First-principles data

Crystal  Space group  Functional  Volume [Å³ per atom]  measured
Cu3Sn  P63/mmc  SevenNet-l3i5 (machine-learned potential)  14  Cu3Sn (Cmcm): volume = 14.29 Å³/atom (293 K, diffraction)
NaLiNb2O6  R3  MACE-MPA-0 (machine-learned potential)  13  -
trirutile magnesium tantalate  -  PET-MAD-S 1.6 (machine-learned potential)  11  volume = 11.38 Å³/atom (diffraction)
AgHg₃Li₁₂  Pm3̄m  SevenNet-l3i5 (machine-learned potential)  18  -
ordered Cs₂Sb₁.₅As₀.₅P  Cm  PET-OMat-S (machine-learned potential)  46  -
lanthanum orthoantimonate (LaSbO₄)  Pbcn  PBEsol  15  -
ordered PbS₀.₈Te₀.₂  R3̄m  PET-OMat-S (machine-learned potential)  29  -
ferroelectric lithium niobate  -  PET-MAD-S 1.6 (machine-learned potential)  11  volume = 10.61 Å³/atom (293 K, diffraction)
AlInGa2P4  I-42m  PBE  22  -
diamond cubic silicon  Fd3̄m  PBE  20  volume = 20.02 Å³/atom (diffraction)
CsLiTeO₄  I4̄  SevenNet-0+D3(BJ) (machine-learned potential)  21  -
ordered Sn₀.₃₇₅Ge₀.₆₂₅  P4̄3m  GFN1-xTB (tight binding)  27  -
barium disulfide (BaS₂)  Cmcm  PET-OMat-S (machine-learned potential)  34  BaS2 (C2/c): volume = 29.04 Å³/atom (diffraction)
PbSb2O6-type CaSb2O6  P-31m  r²SCAN  13  volume = 13.27 Å³/atom (294 K, diffraction)
Hf₄C₃N  Pm3̄m  PBE  12  -
ordered Sn₀.₅Si₀.₅C  R3m  PBEsol  13  -